According to SevenNet-0 (machine-learned potential), tetragonal AlScLu$_2$O$_6$ (space group P4/mmm) has a volume per atom of 11.3 Å^3/atom.
At the MACE-MPA-0 (machine-learned potential) level, hexagonal AuBSi (space group P6$_3$/mmc) (remark: doubtful: it relaxed to a cell whose proportions differ from the given one's by over 8%) shows a volume per atom of 14.0 Å^3/atom.
According to MACE-MPA-0 (machine-learned potential), monoclinic AlMgNaO$_3$ (space group C2/c) has a volume per atom of 12.0 Å^3/atom.
According to PBE+D3, NaCl-type cerium monosulfide has a volume per atom of 22.5 Å^3/atom. As measured, CeS (Fm-3m) has a volume of 24.11 Å³/atom (diffraction).